DFT results

Y3Pd5 (Cmcm, no. 63) by r2SCAN meta-GGA => mean atomic volume 19.7 Å^3/atom
NiIrO4 (Cmmm, no. 65) by r2SCAN meta-GGA => mean atomic volume 10.2 Å^3/atom
ErNi6Si4 (P-6m2, no. 187) by r2SCAN meta-GGA => mean atomic volume 12.3 Å^3/atom
BaY2CoO5 (P21/c, no. 14) by r2SCAN+U => mean atomic volume 13.8 Å^3/atom [expt.: BaY2CoO5 (Pnma): volume = 13.78 Å³/atom (diffraction)]
Zr2Pd3Cd (P4mm, no. 99) by r2SCAN meta-GGA => mean atomic volume 18.1 Å^3/atom
KZr4Se8 (R-3m, no. 166) by r2SCAN meta-GGA => mean atomic volume 31.5 Å^3/atom
K3Pt4Cd4 (I-43m) by r2SCAN meta-GGA => mean atomic volume 26.9 Å^3/atom
DyRh2Si2 (P4/nmm) by r2SCAN meta-GGA => mean atomic volume 16.3 Å^3/atom
K4ZnW3O12 (P-1, no. 2) by r2SCAN meta-GGA => mean atomic volume 17.7 Å^3/atom [expt.: volume = 17.56 Å³/atom (diffraction)]
KZrF5 (P-1, no. 2) by PBE0 => mean atomic volume 14.0 Å^3/atom [expt.: volume = 13.64 Å³/atom (293 K, diffraction)]
ScTiB4 (P6/mmm, no. 191) by r2SCAN+rVV10 => mean atomic volume 9.2 Å^3/atom
KBa2As (P-3m1) by r2SCAN meta-GGA => mean atomic volume 59.1 Å^3/atom